crystal  space group  case  method  remark  result  experiment
ordered Hg0.5Zn0.5Se (11-20)  R3m  10.4 Å thick film  Stillinger-Weber (force field)  -  surface energy γ 0.7 J m-2  -
TlAs  -  (110) film, about 9 Å thick, with Bi for the outermost As  GGA-PBEsol  -  density of electronic states g(E) within roughly 0.2 eV on either side of the Fermi level 0.170 states/eV per atom  -
beta-BiI  C2/m  Pb substituting for Bi (5-fold site), 1 in 12  r²SCAN+D3(BJ)  doubtful: the moment doesn't fit the electron count, so bands are partly filled on this k-mesh  calculated width of the largest electronic gap close to EF 0.491 eV; calculated energy gap between occupied and unoccupied states 0.000 eV  BiI (C2/m): band gap = 0.14 eV (ARPES on cleaved)
beta-Ge3N4  P63/m  neutral N vacancy (site 2 of 2), 28-atom cell  GGA-PBE  -  mean outward NN displacement Δr around the defect -0.094 Å; maximum change in position of a host atom 0.095 Å  -